Calculations on N on Se's site in TeSe6Cl2 [C2/c] with r²SCAN+rVV10, against HSE06's band edges yield a position of the defect's donor level below E_CBM of 2.28 eV, an E_A − E_V of 1.12 eV and a deepest defect energy level (above the VBM or below the CBM, whichever is closer) of 1.12 eV.
Calculations on alpha-iron disilicide with DFT-r2SCAN yield a bulk modulus B of 197 GPa. When it is measured, the bulk modulus is 182 GPa (α).
With the study of a defect (r²SCAN, along one configuration coordinate), we obtain for Sc substituting for P in MgP₂ [Pna2₁, #33] a defect luminescence FWHM at 300 K of 0.41 eV and a total Huang-Rhys (HR) factor of the defect centre of 43.4.
With G₀W₀@r²SCAN, we obtain for Bi₄GeS₇ [C2/m, #12] (against: CdTe) a calculated QP gap at the G0W0 level of 1.10 eV.
Calculations on the (0001) surface of ilmenite-type ZnTiO3 [R-3] with DFT-r2SCAN yield a ΔE_ads(NH₃) with the XC functional of this run of -0.87 eV.
Calculations on antifluorite rubidium sulfide [Fm3̄m, #225] with r²SCAN+rVV10 yield a G-modulus of 8 GPa and an elastic modulus of 20 GPa.
Calculations on Ca₃SiO [Pnma, #62] with DFT-HSE06 yield a V/N of 20.9 Å³/atom. In experiments on Ca3SiO (Pnma), the volume is 20.98 Å³/atom (diffraction).
With DFT-r2SCAN, we obtain for Hf₂Nb₂C₃ [C2/m, #12] an enthalpy of formation of -0.85 eV/atom.
With DFT-r2SCAN, we obtain for Cu₂GaBSe₄ [I4̄, #82] a V/N of 19.3 Å³/atom.
With DFT-r2SCAN, we obtain for uranium dodecaboride [Fm3̄m, #225] a maximum local moment m_max of 0.92 Bohr magnetons, a saturation magnetization of 0.00 T, an absolute value of the spin polarization at E_F of 0.00 % and an energy of the lowest non-ferromagnetic order relative to the ferromagnetic state of -18 meV per magnetic atom.
With DFT-HSE06, we obtain for cubic lanthanum aluminate a calculated direct gap E_g^dir of 5.02 eV. Experimentally, LaAlO3 (perovskite, R-3c) has a band gap of 5.6 eV.
With r²SCAN+U+rVV10, without spin-orbit coupling, over all directions, we obtain for alpha-gadolinium molybdate an effective mass of electrons of 2.83 mₑ.
With DFT (LDA), we obtain for the ScHf₅N₅(010) surface [C2/m, #12] an electron work function of 2.95 eV.
With r²SCAN+rVV10, we obtain for Sc₅SiSe₄ [I4/m, #87] an enthalpy of formation of -1.69 eV/atom.
With the study of adsorption in HSE06+D4 (starting from r²SCAN's structures), we obtain for the niobium diarsenide(201̄) surface [C2/m, #12] a hydrogen adsorption energy E_ads at the HSE06-D4 level of -0.25 eV, a sulfur adsorption energy E_ads at the HSE06-D4 level of -0.86 eV and a HSE06+D4 adsorption energy difference (H minus S) of 0.61 eV.
Calculations on Ba₁₅SrHf₄Ti₁₂O₄₈ [R3m, #160] with DFT-HSE06 yield a calculated E_gap with SO coupling of 4.27 eV, a crystal density of 6.57 g/cm^3 and a decomposition energy ΔE_d (compound minus competing phases) of 3 meV per atom.
With DFT-r2SCAN, we obtain for a neutral vacant O site in anti-ThCr2Si2-type La₂BiO₂ (O-rich growth conditions) an E_f of 5.79 eV.
Calculations on CaCu₂O₂ [I4₁/amd, #141] with DFT-HSE06 yield a calculated band gap of 2.75 eV.
Calculations on Sr₂NdRuO₆ [C2/m, #12] with r²SCAN+rVV10 yield an enthalpy of formation of -2.69 eV/atom.
Calculations on the (110) surface of Zr4CN [Imma] with DFT-r2SCAN (remark: on (110), with the saddle 0.73 eV below the gas) yield a ΔE‡_diss from H₂O(g) (r²SCAN) of 0.00 eV.
With DFT-r2SCAN, we obtain for MnFe₄Al₃ [P4/mmm, #123] a V/N of 12.8 Å³/atom.
Calculations on Tl substituting for Be in Be₂SnSiAs₄ [I4̄, #82] with the study of a defect (r²SCAN, against HSE06's band edges) yield a defect formation energy for a midgap Fermi level, minimized over the allowed atomic chemical potentials of 0.90 eV and a defect formation energy at mid-gap on the lowest-energy site under the most favorable growth conditions of 0.90 eV.
With DFT-r2SCAN, we obtain for the CaAu₆(001) surface [C2/c, #15] a specific surface energy of 0.96 J m⁻².
With the Bethe-Salpeter equation (on r²SCAN's bands), we obtain for K₂ZnGe₂O₆ [C222₁, #20] (gap: HSE06) a BSE-calculated electron–hole binding energy of the lowest-lying spin-singlet exciton of 0.673 eV, an energy offset ΔE of the lowest optically bright exciton from the lowest singlet state of 0.000 meV, an energy of the first non-dark singlet exciton relative to the lowest singlet of 0.000 meV, a total oscillator strength f_tot of the first bright exciton of 0.65 per nm³, a f_osc (first bright exciton, optimal polarization) of 2.0 per nm³ and a singlet–triplet energy gap ΔE_ST of 203.4 meV.